When VPt in P4/mmm, No. 123 ((001) biaxial strain, ε∥ = +2%, ε⊥ = 0) is calculated with HSE06, the computed band gap is 0.00 eV.
When unstrained Bi2O3 (cubic) is measured, the band gap is 2.9 eV (300 K, approximate). When HP-Bi₂O₃ in P31c, No. 159 (-0.8% (101̄0) biaxial strain) is calculated with r2SCANh+SOC, the computed band gap is 2.67 eV.
When B₂NP in P4̄m2, No. 115 (-1% axial strain in the [001] direction) is calculated with r2SCAN+D4, the computed band gap is 0.65 eV.
In the lab, unstrained TiO2 (anatase, I41/amd) shows a band gap of 3.2 eV. We ran HSE06 on anatase TiO₂ (+0.8% axial strain in the [001] direction) and found that its computed band gap is 3.74 eV.
We ran r2SCAN on W₅Al in Cmmm, No. 65 and found that its computed band gap is 0.00 eV.
When ordered W₀.₂₅Mo₀.₇₅S₀.₂₅Se₁.₇₅ in P3m1, No. 156 (at 6 GPa) is calculated with evGW0@r2SCAN, the computed band gap is 0.75 eV.
When NbS2 (2H, P63/mmc) is measured, the band gap is 0 eV (a metal, no gap). When NbS₂ in R3̄m, No. 166 is calculated with HSE06, the computed band gap is 0.00 eV.
As measured, unstrained CaSi2 (Cc type, tetragonal) has a band gap of 0 eV (a metal, no gap). When CaSi₂ in P6/mmm, No. 191 (at the lattice parameters of BaSi₂) is calculated with HSE06, the computed band gap is 0.00 eV.
Measurements on WSe2 (P63/mmc) find a band gap of 1.3 eV (2H, time-resolved ARPES). We ran rVV10 on 2H-WSe₂ and found that its computed band gap is 0.92 eV.
We ran GAM on MgPbSSe in C2/m and found that its computed band gap is 1.34 eV.
When ordered Mg₀.₂Hg₀.₈S₀.₂Te₀.₈ in I4̄m2, No. 119 (at 4.5 GPa) is calculated with HSE06, the computed band gap is 0.73 eV.
Experimentally, Ga0.2Al0.8Sb (alloy, F-43m) has a band gap of 1.49 eV (300 K, cast ingot, p-type 8.6e17 to 2.8e18 cm-3, optical). When ordered Ga₀.₂Al₀.₈Sb in I4̄, No. 82 is calculated with DD-PBE0, the computed band gap is 1.54 eV.
We ran HSE06+D3 on BaOBr in C2/m, No. 12 (remark: doubtful: two programs disagree under rVV10) and found that its computed band gap is 4.35 eV.
We ran HSE06 on Ge₂Nb₂O₇ in C2/m, No. 12 and found that its computed band gap is 2.83 eV.
We ran PBEsol on W₂MoSi in Ama2, No. 40 (at the lattice parameters of V₂MoSi) and found that its computed band gap is 0.00 eV.
When half-Heusler HfPdSn is calculated with r2SCAN, the computed band gap is 0.49 eV.
When CuAuSn in I4/mmm, No. 139 (ε = +4.5% along [110], all other strain components zero) is calculated with r2SCAN, the computed band gap is 0.00 eV.
We ran HSE06 on RbLiMgO₂ in C2/m, No. 12 and found that its computed band gap is 4.95 eV.
When InBP₂ in R3m, No. 160 is calculated with LDA, the computed band gap is 0.00 eV.
We ran HSE06 on B₂AsP in P4̄m2, No. 115 ((3+3) SL) and found that its computed band gap is 1.66 eV.
Experimentally, unstrained ZrN (NaCl type, Fm-3m) has a band gap of 0 eV (a metal, no gap). When rock-salt ZrN in Fm-3m (-3% biaxial strain in the (111) plane) is calculated with HSE06, the computed band gap is 0.00 eV.
We ran HSE06 on Ba₅Sb₄ in Cmce, No. 64 and found that its computed band gap is 0.78 eV.
When LiScSSe in P3m1, No. 156 is calculated with PBEsol, the computed band gap is 1.51 eV.
When BeCu4S4Te in R3m is calculated with HSE06, the computed band gap is 0.00 eV.